Computed values

When ordered Sc0.6In0.4N in #139 is calculated with PBE, the energy of formation is -0.98 eV per atom. In the lab, CoSi2 (Fm-3m) shows a volume of 12.87 Å³/atom (diffraction). We ran PBEsol on fluorite-type CoSi2 in Fm-3m and found that its volume is 12.6 Å³ per atom. We ran LDA on zirconium germanate in #65 (+2% axial strain in the [100] direction) and found that its calculated band gap is 1.23 eV. When GaAlSb2 in Cm is calculated with r2SCAN, the volume is 29.2 Å³ per atom. Experiment gives TiNBr (Pmmn) a volume of 18.26 Å³/atom (diffraction). When α-titanium nitride bromide in #59 is calculated with PBE+D3(BJ), the volume is 18.1 Å³ per atom. When Ag3In3SnSb in #6 ((010) biaxial strain, ε = -1.2%) is calculated with PBE, the density of states within about 0.2 eV of the Fermi level is 0.373 states/eV per atom, the energy relative to the unstrained cell is 0.400 meV/atom and the mean in-plane stress, positive in tension is -0.205 GPa. We ran PET-OMAD-S (machine-learned potential) on ordered In0.5Al0.5P0.5As0.5 in #156 ((0001) biaxial strain, ε = -1.6%) and found that its lowest optical phonon at the zone centre (negative if imaginary) is 60.87 cm⁻¹. We ran LDA on cesium auride in #221 and found that its mean electron mass is 0.18 electron masses.